Calculated properties

## PdBa2O3 (space group Immm, orthorhombic)
r²SCAN results
bulk modulus: 97 GPa

## MoB2P4 (space group R3m, rhombohedral)
r²SCAN results
bulk modulus: 162 GPa

## W4ScN6 (space group P-31m, trigonal)
r²SCAN results
bulk modulus: 305 GPa

## GaZrSb (space group I4/mmm, tetragonal)
r²SCAN results
bulk modulus: 91 GPa

## rhombohedral samarium aluminate
r²SCAN results
bulk modulus: 211 GPa
expt.: SmAlO3 (orthorhombic perovskite, Pnma): bulk modulus = 198 GPa (Brillouin scattering)

## Bi2GaNi2 (space group P-3m1, trigonal)
r²SCAN results
bulk modulus: 38 GPa

## MgLiF3 (space group R3c, rhombohedral)
r²SCAN results
bulk modulus: 83 GPa

## PtSi39 (space group I-4, tetragonal)
r²SCAN results
bulk modulus: 96 GPa

## NaMgF3 (space group Cmcm)
r²SCAN results
bulk modulus: 72 GPa
expt.: bulk modulus = 54 GPa (powder, high-pressure XRD equation of state extrapolated to zero pressure)

## Be2SrSi2O7 (space group Pmn2_1, orthorhombic)
r²SCAN results
bulk modulus: 81 GPa

## thallium iodide (space group Fm-3m, cubic)
r²SCAN results
bulk modulus: 16 GPa
expt.: TlI (Cmcm): bulk modulus = 17.1 GPa

## WMgO3 (space group P-1, triclinic)
r²SCAN results
bulk modulus: 185 GPa

## LuN (space group Fm-3m)
r²SCAN results
bulk modulus: 186 GPa

## D023-Ga3Zr
r²SCAN results
bulk modulus: 107 GPa

## CuPN2 (space group R-3m, rhombohedral)
r²SCAN results
bulk modulus: 247 GPa

## AlGe14VO32 (space group Cmmm, orthorhombic)
r2SCAN+rVV10 results
bulk modulus: 255 GPa

## PdSr (space group Cmcm, orthorhombic)
r²SCAN results
bulk modulus: 43 GPa

## Sc2NF3 (space group Pn-3m, cubic)
r²SCAN results
bulk modulus: 159 GPa

## LuLiO2 (space group I4_1/amd, tetragonal)
r²SCAN results
bulk modulus: 112 GPa

## magnesium fluoride (space group Pa-3, cubic)
r²SCAN results
bulk modulus: 116 GPa
expt.: bulk modulus = 123 GPa (PdF2 type)

## fluorite-type mercuric fluoride
r²SCAN results
bulk modulus: 105 GPa
expt.: bulk modulus = 94.4 GPa (powder, high-pressure X-ray diffraction)

## PaON (space group P4/nmm)
r²SCAN results
bulk modulus: 246 GPa

## ordered Na0.5Li0.5F (space group R-3m, rhombohedral)
r²SCAN results
bulk modulus: 63 GPa

## aluminum arsenate (space group I4_1md, tetragonal)
r2SCAN+rVV10 results
bulk modulus: 239 GPa
expt.: AlAsO4 (trigonal, P3121): bulk modulus = 36 GPa